RuCo2AlC (P4/mmm) | r2SCAN (remark: doubtful) | elastic constant C44 118.3 GPa | Poisson's ratio (Hill average) 0.266
Pd6Ag2Cu3 (R-3m) | EAM (force field) | elastic constant C44 35.52 GPa | Poisson's ratio (Hill average) 0.378
Mg2HfGa5 (I4/mmm) | PET-OMAD-S (machine-learned potential) | elastic constant C44 21.89 GPa | Poisson's ratio (Hill average) 0.292 | longitudinal speed of sound in a polycrystal 4.013 km/s | transverse speed of sound in a polycrystal 2.175 km/s | elastic Debye temperature 280.1 K
ordered Hf0.5Ti0.5NbGe (I4mm) | PET-OMat-S (machine-learned potential) | elastic constant C44 56.06 GPa | Poisson's ratio (Hill average) 0.312 | longitudinal speed of sound in a polycrystal 5.120 km/s | transverse speed of sound in a polycrystal 2.677 km/s | elastic Debye temperature 340.7 K
CsKTe (P4/nmm) | r2SCAN | elastic constant C44 4.81 GPa | Poisson's ratio (Hill average) 0.311 | longitudinal speed of sound in a polycrystal 2.429 km/s | transverse speed of sound in a polycrystal 1.272 km/s | elastic Debye temperature 116.7 K
GeSbSe3 (R-3) | rev-vdW-DF2 | elastic constant C44 12.42 GPa | highest zone-centre vibration of the computed cell 303.6 cm⁻¹ | Poisson's ratio (Hill average) 0.271
NaRhF6 (Fm-3m) | PBEsol | elastic constant C44 2.62 GPa | largest spin moment on one atom 1.029 μB | Poisson's ratio (Hill average) 0.343 | longitudinal speed of sound in a polycrystal 3.285 km/s | transverse speed of sound in a polycrystal 1.605 km/s | elastic Debye temperature 204.8 K
Ta3Au2 (I4/mmm) | SevenNet-l3i5 (machine-learned potential) | elastic constant C44 50.28 GPa | Poisson's ratio (Hill average) 0.404 | longitudinal speed of sound in a polycrystal 3.673 km/s | transverse speed of sound in a polycrystal 1.476 km/s | elastic Debye temperature 189.8 K
In5PAs2Sb2 (I-4m2) | PBEsol | elastic constant C44 31.08 GPa | Poisson's ratio (Hill average) 0.302 | Vickers hardness (empirical estimate) 3.584 GPa | longitudinal speed of sound in a polycrystal 3.889 km/s | transverse speed of sound in a polycrystal 2.073 km/s | elastic Debye temperature 221.9 K
Ca4HfNb3N8 (R-3m) | PET-OMat-S (machine-learned potential) | elastic constant C44 126.9 GPa | Poisson's ratio (Hill average) 0.207
La2ScZn (P4mm) | SevenNet-l3i5 (machine-learned potential) | elastic constant C44 10.17 GPa | Poisson's ratio (Hill average) 0.344 | longitudinal speed of sound in a polycrystal 3.110 km/s | transverse speed of sound in a polycrystal 1.518 km/s | elastic Debye temperature 166.3 K
Cs2MgFeH6 (P-3m1) | PBEsol | elastic constant C44 6.54 GPa | highest zone-centre vibration of the computed cell 1624 cm⁻¹ | Poisson's ratio (Hill average) 0.256 | longitudinal speed of sound in a polycrystal 3.211 km/s | transverse speed of sound in a polycrystal 1.838 km/s | elastic Debye temperature 241.7 K
Fe3InSn2 (Cmmm) | PET-OMat-S (machine-learned potential) (remark: not the ground state) | elastic constant C44 50.22 GPa | Poisson's ratio (Hill average) 0.253 | longitudinal speed of sound in a polycrystal 4.576 km/s | transverse speed of sound in a polycrystal 2.630 km/s | elastic Debye temperature 331.5 K
MgYAuAg (F-43m) | PBEsol | elastic constant C44 22.78 GPa | Poisson's ratio (Hill average) 0.387 | longitudinal speed of sound in a polycrystal 3.621 km/s | transverse speed of sound in a polycrystal 1.556 km/s | elastic Debye temperature 192.4 K
Mg3Y3CuGe2 (P-62m) | PET-MAD-S 1.6 (machine-learned potential) | elastic constant C44 64.28 GPa | Poisson's ratio (Hill average) 0.194 | longitudinal speed of sound in a polycrystal 5.312 km/s | transverse speed of sound in a polycrystal 3.273 km/s | elastic Debye temperature 385.9 K
LaB2C (R-3m) | PET-OMat-S (machine-learned potential) | elastic constant C44 79.41 GPa | highest zone-centre vibration of the computed cell 1367 cm⁻¹ | Poisson's ratio (Hill average) 0.210 | longitudinal speed of sound in a polycrystal 7.057 km/s | transverse speed of sound in a polycrystal 4.278 km/s | elastic Debye temperature 602.2 K
Ni2AgCuIn2 (P3m1) | MACE-MPA-0 (machine-learned potential) | elastic constant C44 22.05 GPa | Poisson's ratio (Hill average) 0.421 | longitudinal speed of sound in a polycrystal 3.844 km/s | transverse speed of sound in a polycrystal 1.422 km/s | elastic Debye temperature 192.3 K
Mg2Al2S2Se3 (P-3m1) | PET-OMat-S+D3(BJ) (machine-learned potential) | elastic constant C44 13.47 GPa | Poisson's ratio (Hill average) 0.264
MnFeAl (P4/nmm) | r2SCAN (remark: doubtful) | elastic constant C44 119.9 GPa | Poisson's ratio (Hill average) 0.275 | longitudinal speed of sound in a polycrystal 5.915 km/s | transverse speed of sound in a polycrystal 3.294 km/s | elastic Debye temperature 461.1 K
ordered Zr0.2Ti0.8Fe (P4/mmm) | EAM (force field) | elastic constant C44 90.46 GPa | Poisson's ratio (Hill average) 0.328 | longitudinal speed of sound in a polycrystal 5.711 km/s | transverse speed of sound in a polycrystal 2.888 km/s | elastic Debye temperature 396.5 K
SbAsP6 (R3) | HSE06 | elastic constant C44 39.64 GPa | energy of mixing from AsP3 and SbP3 in the R3 structure 9.903 meV/atom | Poisson's ratio (Hill average) 0.266 | longitudinal speed of sound in a polycrystal 4.307 km/s | transverse speed of sound in a polycrystal 2.432 km/s | elastic Debye temperature 289.4 K
V4AuC3 (P63/mmc) | PET-OMat-S (machine-learned potential) | elastic constant C44 90.78 GPa | Poisson's ratio (Hill average) 0.282
Hf5Fe4Zn (P4/mmm) | PET-OMat-S (machine-learned potential) | elastic constant C44 60.71 GPa | Poisson's ratio (Hill average) 0.294 | longitudinal speed of sound in a polycrystal 4.373 km/s | transverse speed of sound in a polycrystal 2.362 km/s | elastic Debye temperature 311.9 K
NaCl-type UN | LDA | elastic constant C44 32.59 GPa | largest spin moment on one atom 0.766 μB | Poisson's ratio (Hill average) 0.380 | longitudinal speed of sound in a polycrystal 4.742 km/s | transverse speed of sound in a polycrystal 2.087 km/s | elastic Debye temperature 293.1 K [lab value: ordered moment = 0.75 μB (NaCl type, for U, 0 K, neutron diffraction), Poisson's ratio = 0.25, longitudinal speed of sound = 4.8 km/s (corrected to zero porosity, by ultrasonic pulse-echo, on a polycrystal), transverse speed of sound = 2.75 km/s (polycrystal, ultrasonic pulse-echo), Debye temperature = 366 K (rock-salt)]
LaAgOSe (P4/nmm) | MACE-MPA-0 (machine-learned potential) | elastic constant C44 25.48 GPa | Poisson's ratio (Hill average) 0.300 | longitudinal speed of sound in a polycrystal 3.958 km/s | transverse speed of sound in a polycrystal 2.114 km/s | elastic Debye temperature 258.5 K
ZrNi5Al4 (P4/mmm) | EAM (force field) | elastic constant C44 60.97 GPa | Poisson's ratio (Hill average) 0.395
MgCu2GeTe4 (I-42m) | PET-OMAD-S (machine-learned potential) | elastic constant C44 23.16 GPa | Poisson's ratio (Hill average) 0.339
HgGaSbTe (R3m) | PBEsol | elastic constant C44 19.21 GPa | Poisson's ratio (Hill average) 0.302 | longitudinal speed of sound in a polycrystal 3.273 km/s | transverse speed of sound in a polycrystal 1.744 km/s | elastic Debye temperature 184.0 K
Co5BSi2 (I4/mcm) | SevenNet-l3i5 (machine-learned potential) (remark: doubtful: the cell is unstable against strain in DFT) | elastic constant C44 55.42 GPa | Poisson's ratio (Hill average) 0.335 | longitudinal speed of sound in a polycrystal 6.734 km/s | transverse speed of sound in a polycrystal 3.355 km/s | elastic Debye temperature 520.4 K
ordered ZnS0.25Te0.75 (I-42m) | PET-MAD-S 1.6 (machine-learned potential) | elastic constant C44 35.39 GPa | Poisson's ratio (Hill average) 0.286 | longitudinal speed of sound in a polycrystal 4.007 km/s | transverse speed of sound in a polycrystal 2.194 km/s | elastic Debye temperature 245.8 K
CaTl2PbBr6 (R3) | SevenNet-0 (machine-learned potential) | elastic constant C44 7.63 GPa | highest zone-centre vibration of the computed cell 160.3 cm⁻¹ | Poisson's ratio (Hill average) 0.370 | longitudinal speed of sound in a polycrystal 2.295 km/s | transverse speed of sound in a polycrystal 1.043 km/s | elastic Debye temperature 103.9 K
TiAu4 (I4/m) | PBEsol | elastic constant C44 80.10 GPa | Poisson's ratio (Hill average) 0.370 | longitudinal speed of sound in a polycrystal 3.828 km/s | transverse speed of sound in a polycrystal 1.739 km/s | elastic Debye temperature 229.1 K